Simulation summary

TiNb2CN2 (I4/mmm) was studied in PET-MAD-S 1.6 (machine-learned potential), where its shear modulus (Hill average) equals 127.0 GPa, its Young's modulus (Hill average) equals 324.8 GPa, its elastic constant C11 equals 410.1 GPa, its elastic constant C12 equals 263.2 GPa, its elastic constant C13 equals 97.85 GPa and its elastic constant C33 equals 473.4 GPa. CaMg2SbAs (P-3m1) (2 + 2 superlattice) was studied in PET-OMAD-S (machine-learned potential), where its shear modulus (Hill average) equals 30.44 GPa, its Young's modulus (Hill average) equals 74.34 GPa, its elastic constant C11 equals 87.08 GPa, its elastic constant C12 equals 31.49 GPa, its elastic constant C13 equals 23.62 GPa and its elastic constant C33 equals 71.37 GPa. Within PBEsol, rock salt SrS (Fm-3m) (pressurized to 2 GPa) is found to have a shear modulus (Hill average) of 37.03 GPa, a Young's modulus (Hill average) of 92.60 GPa, an elastic constant C11 of 144.4 GPa, an elastic constant C12 of 20.57 GPa and an elastic constant C44 of 25.90 GPa. Within PBEsol, rhombohedral KNbO3 (R3m) is found to have a shear modulus (Hill average) of 49.72 GPa, a Young's modulus (Hill average) of 132.7 GPa, an elastic constant C11 of 241.0 GPa, an elastic constant C12 of 95.84 GPa and an elastic constant C13 of 73.41 GPa. L12 CuPd3 was studied in MEAM (force field), where its shear modulus (Hill average) equals 50.38 GPa, its Young's modulus (Hill average) equals 138.6 GPa, its highest zone-centre vibration of the computed cell equals 210.1 cm⁻¹, its energy of mixing from Pd and Cu in the Fm-3m structure equals -75.22 meV/atom, its Poisson's ratio (Hill average) equals 0.375 and its longitudinal speed of sound in a polycrystal equals 4.678 km/s. rock salt PbSe (Fm-3m) (pressurized to 4 GPa) was studied in PET-OMAD-S (machine-learned potential), where its shear modulus (Hill average) equals 24.30 GPa, its Young's modulus (Hill average) equals 64.95 GPa, its elastic constant C11 equals 172.2 GPa, its elastic constant C12 equals 12.97 GPa, its elastic constant C44 equals 7.74 GPa and its Poisson's ratio (Hill average) equals 0.336. Experiment gives PbSe (Fm-3m) at ambient pressure a Young's modulus of 65.2 GPa (300 K, from measured sound speeds, ultrasonic pulse-echo) and a Poisson's ratio of 0.28. Experiment gives PbSe (rock salt, Fm-3m) at ambient pressure a shear modulus of 25.3 GPa (ultrasonic sound velocity), a C11 of 123.7 GPa (298 K), a C12 of 19.3 GPa (298 K) and a C44 of 15.9 GPa (298 K). Within PBEsol, α-quartz SiO2 (P3121) is found to have a shear modulus (Hill average) of 39.72 GPa, a Young's modulus (Hill average) of 82.39 GPa, an elastic constant C11 of 75.26 GPa, an elastic constant C12 of 2.89 GPa and an elastic constant C13 of 5.82 GPa. Experiment gives it a shear modulus of 44.3 GPa (295 K, Voigt-Reuss-Hill average of measured elastic constants), a Young's modulus of 76 GPa (quartz, single crystal, whisker, along whisker axis), a C11 of 86.7 GPa (α quartz, single crystal, constant electric field), a C12 of 7 GPa (quartz, single crystal, 293 K) and a C13 of 11.93 GPa (α-quartz). CuAgI2 (P-4m2) was studied in PBE, where its shear modulus (Hill average) equals 9.20 GPa, its Young's modulus (Hill average) equals 25.15 GPa, its Poisson's ratio (Hill average) equals 0.367, its longitudinal speed of sound in a polycrystal equals 2.831 km/s, its transverse speed of sound in a polycrystal equals 1.298 km/s and its elastic Debye temperature equals 136.7 K. Within PET-MAD-S 1.6 (machine-learned potential), Ag2CuAl (I-4m2) is found to have a shear modulus (Hill average) of 22.56 GPa, a Young's modulus (Hill average) of 63.14 GPa, an elastic constant C11 of 110.3 GPa, an elastic constant C12 of 105.0 GPa, an elastic constant C13 of 94.97 GPa and an elastic constant C33 of 129.5 GPa. Within PET-OMAD-S (machine-learned potential), villiaumite (NaF) is found to have a shear modulus (Hill average) of 31.29 GPa, a Young's modulus (Hill average) of 76.54 GPa, an elastic constant C11 of 97.92 GPa, an elastic constant C12 of 20.11 GPa, an elastic constant C44 of 27.04 GPa and a Poisson's ratio (Hill average) of 0.223. Experimentally, NaF (Fm-3m) has a shear modulus of 30.7 GPa, a Young's modulus of 77 GPa (cubic, 293 K, polycrystal average from single-crystal data), a C11 of 96.8 GPa (NaCl structure), a C12 of 24.4 GPa (single crystal, 298 K), a C44 of 28.22 GPa and a Poisson's ratio of 0.24 (cubic, polycrystal, 293 K). Within MACE-MPA-0 (machine-learned potential), GaBPSb (P3m1) is found to have a shear modulus (Hill average) of 41.78 GPa, a Young's modulus (Hill average) of 105.9 GPa, an elastic constant C11 of 145.5 GPa, an elastic constant C12 of 60.33 GPa, an elastic constant C13 of 30.47 GPa and an elastic constant C33 of 150.2 GPa. Within PBEsol, ZnCdC2O6 (R-3) is found to have a shear modulus (Hill average) of 44.17 GPa, a Young's modulus (Hill average) of 117.7 GPa, a highest zone-centre vibration of the computed cell of 1395 cm⁻¹, an energy of mixing from CdCO3 and ZnCO3 in the R-3c structure of -0.619 meV/atom, a Poisson's ratio (Hill average) of 0.333 and a longitudinal speed of sound in a polycrystal of 6.072 km/s. zircon-type LuVO4 (I41/amd) was studied in PBEsol, where its shear modulus (Hill average) equals 54.86 GPa, its Young's modulus (Hill average) equals 146.4 GPa, its elastic constant C11 equals 268.3 GPa, its elastic constant C12 equals 55.98 GPa, its elastic constant C13 equals 92.88 GPa and its elastic constant C33 equals 317.4 GPa. Within SevenNet-0 (machine-learned potential), MoSiC2 (P-4m2) is found to have a shear modulus (Hill average) of 36.67 GPa, a Young's modulus (Hill average) of 103.3 GPa, an elastic constant C11 of 305.8 GPa, an elastic constant C12 of 98.22 GPa, an elastic constant C13 of 164.8 GPa and an elastic constant C33 of 222.6 GPa. TiAgAl (I4mm) was studied in EAM (force field) (remark: doubtful: it relaxed to a cell whose proportions differ from the given one's by over 8%), where its shear modulus (Hill average) equals 22.98 GPa, its Young's modulus (Hill average) equals 63.21 GPa, its elastic constant C11 equals 145.9 GPa, its elastic constant C12 equals 55.35 GPa, its elastic constant C13 equals 72.39 GPa and its elastic constant C33 equals 88.53 GPa. B1 CdS was studied in PBEsol, where its shear modulus (Hill average) equals 37.65 GPa, its Young's modulus (Hill average) equals 98.34 GPa, its energy relative to the zinc blende structure equals 82.64 meV/atom, its Poisson's ratio (Hill average) equals 0.306, its longitudinal speed of sound in a polycrystal equals 4.707 km/s and its transverse speed of sound in a polycrystal equals 2.489 km/s. Measurements on CdS (P63mc) find a shear modulus of 15 GPa, a Young's modulus of 41 GPa (polycrystal, 298 K) and a longitudinal speed of sound of 4.5 km/s (single crystal, 300 K, piezoelectrically active mode). Measurements on CdS (hexagonal, P63mc) find a Poisson's ratio of 0.38 (293 K, polycrystal average from single-crystal data). Measurements on CdS (hexagonal, class 6mm, P63mc) find a transverse speed of sound of 1800 m/s, or 1.8 km/s (piezoelectrically stiffened shear mode v4D). Within PBEsol, gamma-CuBr (F-43m) is found to have a shear modulus (Hill average) of 12.50 GPa, a Young's modulus (Hill average) of 34.86 GPa, an elastic constant C11 of 64.21 GPa, an elastic constant C12 of 50.31 GPa and an elastic constant C44 of 18.51 GPa. Experiment gives CuBr (F-43m) a C11 of 43.5 GPa, a C12 of 34.9 GPa and a C44 of 14.7 GPa. Within PBEsol, M'-type YTaO4 is found to have a shear modulus (Hill average) of 74.37 GPa, a Young's modulus (Hill average) of 192.6 GPa, a Poisson's ratio (Hill average) of 0.295, a longitudinal speed of sound in a polycrystal of 5.788 km/s and a transverse speed of sound in a polycrystal of 3.122 km/s. In the lab, YTaO4 (P2/c) shows a Young's modulus of 182 GPa (film, nanoindentation). Within PET-OMAD-S (machine-learned potential), MoP (P-6m2) is found to have a shear modulus (Hill average) of 111.8 GPa, a Young's modulus (Hill average) of 286.5 GPa, an elastic constant C11 of 301.5 GPa, an elastic constant C12 of 126.3 GPa, an elastic constant C13 of 185.7 GPa and an elastic constant C33 of 427.4 GPa. zinc blende GaAs (pressurized to 6 GPa) was studied in PET-OMAD-S (machine-learned potential), where its shear modulus (Hill average) equals 38.79 GPa, its Young's modulus (Hill average) equals 102.1 GPa, its elastic constant C11 equals 124.8 GPa, its elastic constant C12 equals 76.09 GPa, its elastic constant C44 equals 53.03 GPa and its Poisson's ratio (Hill average) equals 0.316. When GaAs (F-43m) at ambient pressure is measured, the shear modulus is 46.6 GPa, the Young's modulus is 117 GPa, the C11 is 118.8 GPa (single crystal, 298 K, adiabatic) and the Poisson's ratio is 0.24. When GaAs (cubic, F-43m) at ambient pressure is measured, the C12 is 53.8 GPa (single crystal). When GaAs (zincblende, F-43m) at ambient pressure is measured, the C44 is 59.9 GPa (300 K). Be (P63/mmc) was studied in PET-OMAD-S (machine-learned potential), where its shear modulus (Hill average) equals 133.7 GPa, its Young's modulus (Hill average) equals 292.2 GPa, its elastic constant C11 equals 280.2 GPa, its elastic constant C12 equals 39.33 GPa, its elastic constant C13 equals 32.14 GPa and its elastic constant C33 equals 308.5 GPa. Measurements on Be (P63/mmc) find a shear modulus of 145 GPa (298 K), a Young's modulus of 290 GPa (293 K), a C11 of 289 GPa, a C12 of 26.7 GPa (hcp, single crystal), a C13 of 14 GPa (single crystal, 298 K, adiabatic) and a C33 of 336 GPa (hexagonal, single crystal, 298 K, adiabatic). Within PET-MAD-S 1.6 (machine-learned potential), YScInN3 (I4mm) is found to have a shear modulus (Hill average) of 112.0 GPa, a Young's modulus (Hill average) of 277.2 GPa, an elastic constant C11 of 343.9 GPa, an elastic constant C12 of 72.69 GPa, an elastic constant C13 of 119.4 GPa and an elastic constant C33 of 272.5 GPa. NaCl-type CaSe was studied in PBEsol, where its shear modulus (Hill average) equals 34.71 GPa, its Young's modulus (Hill average) equals 85.21 GPa, its elastic constant C11 equals 118.7 GPa, its elastic constant C12 equals 18.86 GPa, its elastic constant C44 equals 27.12 GPa and its Poisson's ratio (Hill average) equals 0.228. B2 NiAl (Pm-3m) was studied in PET-OMAD-S (machine-learned potential), where its shear modulus (Hill average) equals 61.54 GPa, its Young's modulus (Hill average) equals 163.1 GPa, its Poisson's ratio (Hill average) equals 0.325, its longitudinal speed of sound in a polycrystal equals 6.262 km/s, its transverse speed of sound in a polycrystal equals 3.186 km/s and its elastic Debye temperature equals 467.8 K. Measurements on NiAl (Pm-3m) find a shear modulus of 70 GPa (single crystal, aggregate average of measured single-crystal constants), a Young's modulus of 184 GPa (B2, 298 K) and a Poisson's ratio of 0.313 (polycrystal, 295 K).